DFT results

compound	space group	system	method	theoretical bandgap energy [eV]	observed
Hf2ZrCN2	I4mm	-	HSE12s+SOC	0.00	-
hexagonal ZnSnSeTe	#186	-	RS-DDH	1.05	-
trigonal Sn$_{2}$ZrS$_{2}$Se$_{4}$	#156	+1.2% uniaxial strain along [0001]	HSE06+D3(BJ)	1.09	-
hexagonal TaHfAsP	#186	-	DFT-HSE06	0.00	-
Li2LaInTe4	P2/m	-	AM05	0.00	-
monoclinic Ga$_{3}$In$_{3}$Sb$_{2}$P$_{4}$	#8	-	DFT-HSE06	0.73	-
Cs2SrMnBr6	P-3m1	-	DFT-PBEsol	1.79	-
CaSrNF	R3m	-	DFT-PBEsol	1.65	-
HgInBr	F-43m	-	DFT-r2SCAN	0.88	-
tetragonal magnesium telluride	#136	at 4 GPa	DFT-HSE06	1.09	MgTe (phase not stated) at ambient pressure: band gap = 3.5 eV (approximate value)
rhombohedral NaGeAs	#160	on the lattice of NaGeP	DFT (LDA)	0.43	-
tetragonal BeMgSe$_{2}$	#122	-	DFT-HSE06	3.65	-
orthorhombic HfSr$_{2}$O$_{4}$	#55	+1.5% biaxial strain in the (001) plane	N12-SX	5.21	-
monoclinic MoCrLa$_{2}$O$_{8}$	#5	+1% uniaxial strain along [001]	PBEsol+DMFT	0.92	-
tetragonal Mo$_{4}$NiNb$_{3}$	#123	-	HSEsol	0.00	-
orthorhombic Mo$_{3}$V$_{5}$	#65	-	r2SCAN+SOC	0.00	-
monoclinic potassium sodium niobate	#6	-2.25% biaxial strain in the (001) plane	DD-PBE0	3.72	-
orthorhombic Cd$_{3}$Te$_{2}$Se	#36	-	DFT-HSE06	1.54	-
cubic BiIrTi$_{6}$	#200	+0.5% biaxial strain in the (001) plane	DFT-HSE06	0.00	-
monoclinic Sn$_{4}$SeTe$_{7}$	#8	-	HSE12s	0.00	-
rhombohedral NiBa$_{3}$O$_{4}$	#167	+1.2% uniaxial strain along [11-20]	HSEsol	3.37	-
tetragonal In$_{3}$Ru	#136	+0.8% uniaxial strain along [110]	HISS	0.57	-
rhombohedral Al$_{3}$GaN$_{4}$	#166	-1% biaxial strain in the (0001) plane	MN15	6.89	Al0.75Ga0.25N (alloy, wurtzite, P63mc): band gap = 5.25 eV (film, 300 K, deep-UV photoluminescence)
LaAlSeS	Pm	+1.6% biaxial strain in the (001) plane	DFT (LDA)	0.19	-
orthorhombic TaSi$_{7}$C$_{2}$Ge$_{6}$	#44	-	DFT-HSE06	0.00	-
triclinic AgTeO	#1	-	DFT-PBEsol	0.65	-
YPdZnGe2	I-4m2	on the lattice of YPdZnSi2	r2SCAN+SOC	0.00	-
tetragonal Rh$_{2}$FeTa	#123	on the lattice of TaRuRh2	DFT-HSE06	0.00	-
Ti2W	I4/mmm	+1.5% biaxial strain in the (001) plane	DFT-PBEsol	0.00	-
cubic Au$_{5}$Lu	#216	-	HSEsol	0.00	-
α-quartz germanium dioxide	-	+3% biaxial strain in the (0001) plane, other dimensions held	SG4	3.35	unstrained GeO2 (hexagonal, quartz type, P3121): band gap = 6.6 eV
orthorhombic HgCdMg$_{2}$S$_{2}$Se$_{2}$	#25	-1.5% biaxial strain in the (010) plane	DFT-HSE06	1.97	-